DFT results

[DFT (PBE)] stishovite (silica) [P4_2/mnm, #136], under uniaxial strain of +2.4% in the [110] direction, other dimensions fixed: lowest optical phonon frequency at Γ (imaginary shown as negative) = 227.9 cm⁻¹, average high-frequency dielectric constant = 3.499 [expt.: unstrained SiO2 (phase not stated): electronic permittivity 2.3 (square of refractive index)]
[DFT (PBE)] strontium tin zirconium oxide (Sr2SnZrO6) [Amm2, #38]: first-shell Sr bond distance (max.) = 2.999 Å
[GW (G₀W₀@PBEsol)] B1 sodium hydride, (001)-plane biaxial strain: +2%: computed electronic band gap = 5.86 eV
[HSE06 hybrid DFT] Sn4S2SeTe, sheet, on the lattice of Ge4S2SeTe (remark: doubtful): valence band maximum below the vacuum level = 4.50 eV
[PET-MAD-S 1.6+D3(BJ) (machine-learned potential)] GaB5N5P [Cm, #8]: E_f = -1.00 eV per atom
[PET-OMat-S+D3(BJ) (machine-learned potential)] Sc2In2AlN5 [R3m], +1.6% biaxial strain in the (0001) plane: elastic strain energy = 8.068 meV/atom, average of the two in-plane principal stresses (tension taken as positive) = 6.903 GPa
[r2SCAN meta-GGA] antifluorite Mg2Sn [Fm-3m]: lowest optical phonon frequency at Γ (imaginary shown as negative) = 194.5 cm⁻¹
[r2SCAN meta-GGA] Na2Sb4O11 [R-3c], +2% biaxial strain in the (10-10) plane: average of the two in-plane principal stresses (tension taken as positive) = 4.678 GPa
[DFT (PBEsol)] MoS3, sheet: valence band maximum below the vacuum level = 6.09 eV
[rVV10] GeBi4Te7 [P-3m1, #164], at 2 GPa: computed electronic band gap = 0.34 eV [expt.: GeBi4Te7 (P-3m1) at ambient pressure: band gap 0.22 eV (0 K, intrinsic conductivity against temperature)]
[DFT (PBE)] iron cobalt nickel germanide (Fe3Co4Ni2Ge3) [P-3m1, #164]: mass density = 8.628 g/cm³, mean distance to the closest neighbouring atom = 2.471 Å, cell length a = 4.061 Å, unit cell dimension c = 9.952 Å, average distance from the Ge site to its first coordination shell = 2.612 Å
[DFT (PBEsol)] V2O2ClBr, atomically thin sheet: density of states at the Fermi energy = 0.886 states/eV per atom, spin polarization near EF = 100 %, largest on-site spin moment = 1.533 μB
[CHGNet 0.3.0 (machine-learned potential)] hafnium vanadium oxide (HfVO4) [Cmmm, #65], (001)-plane biaxial strain: +3%: elastic strain energy = 18.17 meV/atom, average of the two in-plane principal stresses (tension taken as positive) = 7.979 GPa
[GLLB-SC] NaCl-type lithium iodide, (001)-plane biaxial strain: -1%: computed electronic band gap = 7.03 eV [expt.: unstrained LiI (Fm-3m): band gap 5.9 eV]
[DFT (PBEsol)] BaSrHf2O6 [Amm2]: computed lowest direct bandgap = 3.816 eV
[PET-OMAD-S (machine-learned potential)] famatinite-type Cu3SbSe4, (001)-plane biaxial strain: +3%: elastic strain energy = 6.582 meV/atom, average of the two in-plane principal stresses (tension taken as positive) = 1.625 GPa
[DFT (PBEsol)] Ga2SeTe2, atomically thin sheet: E_vac − EF = 5.08 eV
[CHGNet 0.3.0 (machine-learned potential)] ordered AlAs0.5Sb0.5 [R3m, #160]: lowest optical phonon frequency at Γ (imaginary shown as negative) = 39.34 cm⁻¹
[PET-OMAD-S (machine-learned potential)] La2WS6 [R-3]: C44 = 11.02 GPa
[PET-MAD-S 1.6 (machine-learned potential)] gallium telluride, atomically thin sheet: lowest optical phonon frequency at Γ (imaginary shown as negative) = 44.73 cm⁻¹
[DFT (PBEsol)] Ag-In-Sn compound Ag2InSn [P3m1, #156], (0001)-plane biaxial strain: +2%: V/N = 21.3 Å3/atom
[DFT (PBEsol)] barium calcium tungstate [Fm-3m, #225]: mass density = 6.693 g/cm³, mean distance to the closest neighbouring atom = 2.171 Å, cell length a = 8.387 Å, ⟨d⟩ from the Ba site to its 12 NNs = 2.970 Å [expt.: a = 8.388 Å]
[DFT (PBEsol)] Ca4BiAs [I4mm], at 1.5 GPa: lowest optical phonon frequency at Γ (imaginary shown as negative) = 72.74 cm⁻¹
[DFT (PBEsol)] Hg2Nb2O7 [Fd-3m], +0.5% biaxial strain in the (001) plane: lowest optical phonon frequency at Γ (imaginary shown as negative) = -106.6 cm⁻¹
[DFT (PBEsol)] hafnium niobium vanadium oxide (Hf2NbVO8) [Cmm2, #35], under uniaxial strain of -3% in the [100] direction, other dimensions fixed (remark: doubtful): near-Fermi-level density of states (DOS, window half-width ≈ 0.4 eV) = 0.313 states/eV per atom, spin polarization near EF = 93.76 %
[HSE06 hybrid DFT] W3ZrSe4Te4 [P3m1, #156]: computed electronic band gap = 0.00 eV
[PET-OMat-S (machine-learned potential)] Gd2CuO4 [I4/mmm]: V/N = 13.0 Å3/atom [expt.: volume 12.85 Å³/atom (diffraction)]
[r²SCAN+rVV10] W2Mo2Te5SSe2 [Cm, #8]: smallest first-neighbour distance of tellurium = 2.708 Å, first-shell Te bond distance (max.) = 2.735 Å
[SevenNet-0 (machine-learned potential)] indium sodium oxide (InNaO) [P4/mmm, #123]: V/N = 17.4 Å3/atom
[optB88-vdW] SnGe2Sb2Te6 [R3m, #160]: E_f = -0.14 eV per atom
[PET-OMAD-S (machine-learned potential)] ZrMo2TiSi4 [Pmm2]: E_f = -0.42 eV per atom
[PET-OMat-S (machine-learned potential)] ordered Zr0.5Ti0.5Ge [Pmmn, #59]: ω_max(Γ) of the simulation cell = 286.7 cm⁻¹